* CaPt6B3 in P3m1: r²SCAN volume per atom 15.7 A^3/atom
* trigonal Zr2AlB3 in P-3m1: r²SCAN volume per atom 12.7 A^3/atom
* Mg2IrP in P63/mmc: GGA-PBE volume per atom 16.6 A^3/atom
* rhombohedral Li2MgPd2As2 in R-3m: r²SCAN volume per atom 16.9 A^3/atom
* LuAsO4 in I41/a: r²SCAN volume per atom 11.2 A^3/atom [experimental value: LuAsO4 (I41/amd): volume 12.53 Å³/atom (diffraction)]
* monoclinic CoVF8 in P21: r2SCAN+rVV10 volume per atom 12.9 A^3/atom
* Fe2IrTcO8 in P2: r²SCAN volume per atom 10.4 A^3/atom
* monoclinic LuYTa2O8 in C2: r²SCAN volume per atom 12.1 A^3/atom
* trigonal Li3LaBi2 in P-3m1: r²SCAN volume per atom 24.6 A^3/atom [experimental value: volume 24.06 Å³/atom (200 K, diffraction)]
* tetragonal Cs2CdF4 in I4/mmm: r2SCAN+rVV10 volume per atom 20.6 A^3/atom
* HSi2O3Cl in Cm: optB86b-vdW volume per atom 16.5 A^3/atom
* Cs4AsI in P21/m: r2SCAN+rVV10 volume per atom 46.9 A^3/atom
* Pd2AsSe3 in P21: r²SCAN volume per atom 19.8 A^3/atom
* Cs2NaP7 in P1: HSEsol volume per atom 32.2 A^3/atom
* monoclinic AlVO4 in P21/c: r²SCAN volume per atom 16.4 A^3/atom
* rhombohedral NaCd4As3 in R-3m: r²SCAN volume per atom 24.6 A^3/atom [experimental value: volume 24.12 Å³/atom (200 K, diffraction)]
* tetragonal CsTlBr4 in I41/a: r2SCAN+rVV10 volume per atom 40.6 A^3/atom
* triclinic Fe3CrO6 in P1: r2SCAN+U volume per atom 10.8 A^3/atom
* Ca2TiReO6 in P-1: r²SCAN volume per atom 12.3 A^3/atom
* hexagonal Ru3B2 in P63/mmc: r²SCAN volume per atom 10.9 A^3/atom
* triclinic Rb3BO3 in P-1: GGA-PBE volume per atom 22.0 A^3/atom
* PdTcBr6 in R3: r2SCAN+rVV10 volume per atom 27.4 A^3/atom
* orthorhombic SrCrO2 in Cmcm: r2SCAN+U+rVV10 volume per atom 14.5 A^3/atom
* triclinic Pr10Si6O20(CN2)N4 in P-1: r²SCAN volume per atom 13.8 A^3/atom